Computed values

When Pb5Ge4Si3 in P3m1 is calculated with sX-LDA, the calculated band gap is 0.0 eV.
When KRhTe2 in C2/m is calculated with r²SCAN, the volume is 28 Å³/atom.
When ThCdNAs in R-3m (+0.75% uniaxial strain along [11-20]) is calculated with HSE, the lattice constant c is 32.88 Å, the density is 8.614 g/cm³, the mean distance to the nearest neighbour is 2.444 Å, the shortest distance from Th to its first shell of neighbours is 2.274 Å, the longest distance from Th to its first shell of neighbours is 2.484 Å and the mean transverse strain is -0.217 %.
We ran EAM (force field) on Ta5Mo2 in I4/mmm, No. 139 and found that its lowest optical phonon at the zone centre (negative if imaginary) is 68.18 cm⁻¹.
We ran PET-OMat-S (machine-learned potential) on tetragonal BaWO4 (shear strain of +3.6% between the [110] and [001] directions) and found that its energy relative to the unstrained cell is 1.691 meV/atom and its shear stress is 0.836 GPa.
We ran GGA-PBEsol on Ba2MgTe2Cl2 in I4/mmm, No. 139 and found that its hole mass (harmonic mean over directions) is 0.447 m_e, its shear modulus (Hill average) is 11.24 GPa, its Young's modulus (Hill average) is 30.04 GPa, its elastic constant C11 is 55.67 GPa and its elastic constant C12 is 10.61 GPa.
We ran rVV10 on Bi2S2Se in R-3m, No. 166 ([1-100] axis strained uniaxially by -0.8%) (remark: without LO-TO splitting) and found that its top optical phonon is 243 cm-1.
We ran r²SCAN+rVV10 on SrLa2ZrO6 in R-3, No. 148 and found that its energy of formation is -3.6 eV/atom.
When Sc3In3Sn2GeAl3 in P-1, No. 2 is calculated with HSE, the energy of formation is -0.3 eV/atom.
When NbAgCo4 in F-43m is calculated with DFT-LDA (remark: doubtful: it includes the strain energy of another functional's geometry), the energy of formation is 0.0 eV/atom.
When Sc2SbSe in R3m, No. 160 is calculated with r²SCAN, the resistivity times mean free path, ρλ (in the basal plane) is 15.32 10⁻¹⁶ Ω m² and the resistivity times mean free path, ρλ (along c) is 39.19 10⁻¹⁶ Ω m².
When calcite (CaCO3) (pressure: 2.5 GPa) is calculated with r²SCAN, the volume is 12 Å³/atom. As measured, CaCO3 (R-3c) at ambient pressure has a volume of 12.26 Å³/atom (diffraction).